DFT results

PBE+D3(BJ) run on Bi2Te3 (#166), two-dimensional structure, thickness 1 layer finished: mean electron effective mass = 0.09 electron masses
PBE run on AsSbSeTe2 (#44) finished: calculated band gap = 0.00 eV
PET-OMat-S (machine-learned potential) run on Li2AgSb (#63) finished: lowest optical phonon at the zone centre (negative if imaginary) = 27.93 cm⁻¹
WC run on LuNiP (#216), Cu_i[0], calculated in a cell of 24 atoms finished: calculated gap between filled and empty levels = 0.000 eV
r2SCAN run on WO3 (#129), V_W[0], supercell size: 32 atoms, chemical potential limit: O-rich (remark: doubtful) finished: formation energy = 9.48 eV
PBE+D3(BJ) run on SnZnSe2 (R3m), sheet, 1 layer finished: calculated smallest direct gap = 1.346 eV
HSE06@PBE run on Cd2ZnTe3 (Imm2), (100) surface, 8.9 Å film finished: ionization potential = 5.71 eV
PBE+D3(BJ) run on Sn3S5Se (#156), Sn_i[0], relative to the pure elements, supercell of 36 atoms (remark: doubtful) finished: formation energy = 0.37 eV
r2SCAN run on YNi2 (#227) finished: volume = 15.1 Å³ per atom [observed: volume 15.36 Å³/atom (diffraction)]
LDA run on 3R-MoS2 (#160), two-dimensional structure, 3 monolayers finished: cleavage energy = 0.21 J/m²
PET-OMat-S (machine-learned potential) run on NbN (Fm-3m) finished: volume = 11.1 Å³ per atom [observed: volume 10.47 Å³/atom (diffraction)]
WC run on fcc Cu, (110)-oriented surface, 7.5 Å thin film (remark: doubtful) finished: density of states within about 0.2 eV of the Fermi level = 0.386 states/eV per atom
WC run on TiTaRu2 (#123), (110)-oriented surface, 8.7 Å thin film finished: work function = 4.29 eV
WC run on rock-salt PbSe, (001)-oriented surface, 9.2 Å thin film (remark: doubtful: it includes the strain energy of another functional's geometry) finished: surface energy = 0.35 J/m²
r2SCAN run on maslovite (PtBiTe), W_Bi, 25% W substitution finished: lattice constant a = 6.698 Å, mean distance from the doped site to its 4 nearest neighbours = 2.518 Å, change in volume per atom = -1.226 %
r2SCAN run on In7Bi (#187), V_In[0] (site 3 of 3), calculated in a cell of 24 atoms finished: density of states within about 0.4 eV of the Fermi level = 0.507 states/eV per atom
r2SCAN+rVV10 run on zinc-blende SiGe (F-43m), (110) surface, 9.8 Å film, hydrogen-capped finished: electron affinity = 3.38 eV
PBE run on In3NPAs (#44), O_i[0], relative to the pure elements, supercell of 30 atoms (remark: doubtful: it includes the strain energy of another functional's geometry) finished: formation energy = -0.60 eV
PBE0@PBE run on HfSn2GeSi2N8 (Pm) finished: calculated band gap = 3.39 eV
SevenNet-0 (machine-learned potential) run on RuCoPtNi (#99), (110)-oriented surface, 3.7 Å thin film finished: surface energy = 1.91 J/m²
HSEsol run on ordered Sn0.25Si0.25Ge0.5 (#6) finished: calculated band gap = 0.26 eV
MACE-MPA-0 (machine-learned potential) run on Bi3SbTe6, Se substituting for Te (site 3 of 6) in a sheet, 1 in 12 finished: substitution energy = -0.23 eV
PET-MAD-S 1.6 (machine-learned potential) run on Ga3AlIn2N6 (#157) finished: lowest optical phonon at the zone centre (negative if imaginary) = 123.9 cm⁻¹
MACE-MPA-0 (machine-learned potential) run on ordered Cd0.2Hg0.8S (#119) finished: bulk modulus = 49 GPa
PET-OMAD-S (machine-learned potential) run on 4H-Ge, (0001)-oriented surface, 6.6 Å thick hydrogen-passivated film finished: surface energy relative to the bulk and H2 molecules = 0.267 J/m²
PBE run on ordered Ga0.5Al0.5Sb (#160), (11-20)-oriented surface, 8.7 Å thin film finished: electron affinity = 3.86 eV
MACE-MPA-0 (machine-learned potential) run on Ba2Pb2ZrNb3O12 (#107) finished: highest zone-centre vibration of the computed cell = 642.8 cm⁻¹, energy of mixing from BaPbNb2O6 and BaPbZr2O6 in the P4/mmm structure = 9.662 meV/atom
PBE run on BN, Se substituting for N in a sheet, 1 in 16 finished: lattice constant a = 2.513 Å, height between the outermost atoms = 1.822 Å, mean distance from the doped site to its 3 nearest neighbours = 2.064 Å, change in area per atom = 0.122 %
PBE run on Rb2CaSnCl6 (#146), V_Cl[0] (site 1 of 2), calculated in a cell of 30 atoms finished: calculated widest gap near the Fermi level = 2.295 eV, calculated gap between filled and empty levels = 0.766 eV
r2SCAN+D3(BJ)-ATM run on ordered Hf0.4Zr0.6S2, Cl_S (site 2 of 5) in a sheet, site fraction 1/20 (remark: doubtful) finished: net spin moment of the cell = 0.333 μB, largest spin moment on one atom = 0.037 μB
PBEsol run on CeCu2Ge2 (I4/mmm) (remark: doubtful) finished: density of states within about 0.2 eV of the Fermi level = 1.268 states/eV per atom, spin polarisation near the Fermi level = 72.95 %
PBEsol run on ZnSn2O5 (#63), (001)-oriented surface, 15.4 Å thin film finished: surface energy = 1.71 J/m²